Computed values

Calculations on rhombohedral AgGaO2 [R-3m] (temperature: 300) with Boltzmann equation in PET-MAD, on a structure that the potential relaxed and DFT didn't yield a relative weight of the Wigner coherence term in κ_lat at 300 K (BTE with an ML interatomic potential) of 1.00 %, a proportion of heat-carrying phonon scattering due to 4-phonon interactions at 300 K (Peierls-Boltzmann equation, machine-learning force field) of 13.0 %, a phonon mean free path at 50% cumulative lattice thermal conductivity at 300 K (BTE, machine-learning potential) of 41.5 nm, an aa component of the lattice thermal conductivity tensor at 300 K (phonon Boltzmann equation, ML interatomic potential) of 19.54 W/(m·K), a lattice thermal conductivity along the b axis at 300 K from the Boltzmann transport equation with a machine-learning potential of 19.54 W/(m·K) and a lattice thermal conductivity along the c axis at 300 K (BTE, MLIP) of 26.00 W/(m·K).

Calculations on cubic ZnGa2O4 [Fd-3m] (temperature: 300) with Boltzmann equation in PET-OMat, on a structure that the potential relaxed and DFT didn't yield a relative weight of the Wigner coherence term in κ_lat at 300 K (BTE with an ML interatomic potential) of 3.86 %, a proportion of heat-carrying phonon scattering due to 4-phonon interactions at 300 K (Peierls-Boltzmann equation, machine-learning force field) of 3.7 %, a phonon mean free path at 50% cumulative lattice thermal conductivity at 300 K (BTE, machine-learning potential) of 110.6 nm, an aa component of the lattice thermal conductivity tensor at 300 K (phonon Boltzmann equation, ML interatomic potential) of 18.57 W/(m·K), a lattice thermal conductivity along the b axis at 300 K from the Boltzmann transport equation with a machine-learning potential of 18.57 W/(m·K) and a lattice thermal conductivity along the c axis at 300 K (BTE, MLIP) of 18.57 W/(m·K). Experimentally, it has a thermal conductivity of 22.1 W/(m K) (single crystal, 295 K, laser flash diffusivity).

With Boltzmann equation in PET-OMAD, on a structure that the potential relaxed and DFT didn't, we obtain for monoclinic B4C [Cm] (temperature: 300) a relative weight of the Wigner coherence term in κ_lat at 300 K (BTE with an ML interatomic potential) of 0.32 %, a proportion of heat-carrying phonon scattering due to 4-phonon interactions at 300 K (Peierls-Boltzmann equation, machine-learning force field) of 1.7 %, a phonon mean free path at 50% cumulative lattice thermal conductivity at 300 K (BTE, machine-learning potential) of 250.5 nm, an aa component of the lattice thermal conductivity tensor at 300 K (phonon Boltzmann equation, ML interatomic potential) of 99.52 W/(m·K), a lattice thermal conductivity along the b axis at 300 K from the Boltzmann transport equation with a machine-learning potential of 102.57 W/(m·K) and a lattice thermal conductivity along the c axis at 300 K (BTE, MLIP) of 103.94 W/(m·K). As measured, B4C (R-3m) has a thermal conductivity of 28 W/(m K) (ceramic, 303 to 373 K). As measured, B4C (trigonal, R-3m) has a thermal conductivity of 29 W/(m K).